[DFT-PBEsol] ordered In0.5Al0.375Ga0.125P (P3m1, no. 156): density ρ = 3.918 g cm⁻³, average distance from each atom to its closest neighbor = 2.413 angstrom, lattice parameter a = 8.002 angstrom, c lattice constant = 6.555 angstrom, mean separation ⟨d⟩ between gallium and its 4 closest neighbors = 2.374 angstrom, mean separation ⟨d⟩ between aluminum and its 4 closest neighbors = 2.396 angstrom
[HSE06@PBE] wurtzite GaP (P63mc), (10-10) surface, 6.7 Å film: calculated Eg = 2.27 eV; vs expt.: GaP (wurtzite, P63mc): band gap = 2.13 eV (nanostructure, 4 K)
[HSE06@PBE] anatase-type zirconium oxide(110) surface (I41/amd, no. 141), film thickness 5.7 Å: calculated Eg = 5.80 eV; vs expt.: ZrO2 (phase not stated): band gap = 5.8 eV (gate oxide)
[BLYP] CaNPZr(11-20) surface (R3m, no. 160), film thickness 5.3 Å: ionization potential (IP) = 3.31 eV
[rev-vdW-DF2] Ta2MoCo (Fm-3m), (110) surface, 6.7 Å film: D(E) averaged from about 0.2 eV below to about 0.2 eV above EF = 1.019 states/eV per atom, spin polarisation near the Fermi level = -1.00 %, max. atomic spin moment ms = 0.989 μ_B
[DFT-PBEsol] YScN2 (C2/m), (010) surface, 8.3 Å film: EA = 2.68 eV
[DFT-PBEsol] BiMgN4SbZn (I-4m2, no. 119): formation energy from the elements = 0.25 eV per atom
[HSE06@PBE] Hf2S4Se2Zr (Cm, no. 8): calculated Eg = 1.42 eV
[SevenNet-0 (machine-learned potential)] ordered AlSe0.25S0.75 (P3m1, no. 156), arsenic dopant on a selenium site, substitution level 1/4 (remark: doubtful: it includes the strain energy of another functional's geometry): substitutional energy = 1.83 eV
[r2SCAN+D3(BJ)] ordered CdS0.1Se0.9 (P1, no. 1), arsenic dopant on a selenium site (site 8 of 9), substitution level 1/18 (remark: doubtful: the moment doesn't fit the electron count, so bands are partly filled on this k-mesh): cell spin magnetic moment = 0.778 μ_B, max. atomic spin moment ms = 0.205 μ_B
[DFT-PBE] NiSi2 (I4/mcm), (100) surface, 5.5 Å film: WF = 4.88 eV; vs expt.: NiSi2 (Fm-3m): work function = 5.03 eV
[DFT-PBEsol] Ni2TiW(110) surface (P4/mmm, no. 123), film thickness 3.7 Å: calculated Eg = 0.00 eV
[DFT-HSE06] Cd4SSe3 (Cm), (010) surface, 10.6 Å film: ionization potential (IP) = 6.40 eV
[r2SCAN+rVV10] r-boron nitride, 2D form, number of layers: 2 (remark: doubtful): EA = 1.05 eV; vs expt.: BN (cubic, F-43m): electron affinity = -0.3 eV
[DFT-r2SCAN] beta-FeB (Pnma), (001) surface, 4.0 Å film (remark: doubtful: it includes the strain energy of another functional's geometry): γ_surf = 2.45 J m-2
[AM05] BaCd2Sb2, (10-11) film, about 7 Å thick (on the ordered crystal's own axes), with Sr for the outermost Ba: ionization potential (IP) = 4.07 eV